Computed values

According to PBE+D3(BJ), a sheet of CuSe [P4/nmm] (3 layers) has a calculated band gap Eg of 0.0 eV. At the GGA-PBE level, an ordered Ga0.4Al0.6(010) slab [C2/m] (film thickness 10.3 Å) shows a calculated band gap Eg of 0.0 eV. According to PBE0@PBE, a tetragonal SiS2(110) slab (film thickness 9.5 Å) has a calculated band gap Eg of 4.3 eV. According to PBE+D3, LiAg2Cd [Fm-3m] has a calculated band gap Eg of 0.0 eV. At the GGA-PBEsol level, a Ti4CoAlN2(11-20) slab [P-6m2] (film thickness 7.3 Å) shows a calculated band gap Eg of 0.0 eV. At the B3LYP level, ScAlN2 [P-4m2] shows a calculated band gap Eg of 3.9 eV. According to r²SCAN, Ga2PN [P3m1] has a calculated band gap Eg of 0.0 eV. At the optB88-vdW level, the (010) surface of Ge2Sb2Te5 [Cm] (6.0 Å film) shows a calculated band gap Eg of 0.7 eV. Experimentally, bulk Ge2Sb2Te5 (alloy, P-3m1) has an optical gap of 0.5 eV (optical absorption edge). According to r²SCAN+D4, CdMg5Se6 [P3m1] has a calculated band gap Eg of 2.4 eV. According to optB88-vdW, GeSi2 [C2/m] has a calculated band gap Eg of 0.7 eV. According to GGA-PBEsol, a CrB-type ZrSi(010) slab (film thickness 14.8 Å) has a calculated band gap Eg of 0.0 eV. When bulk ZrSi (phase not stated) is measured, the band gap is 0 eV (metallic, no gap). At the HSE06@PBE level, SnHfSi2O8 [Imm2] shows a calculated band gap Eg of 4.5 eV.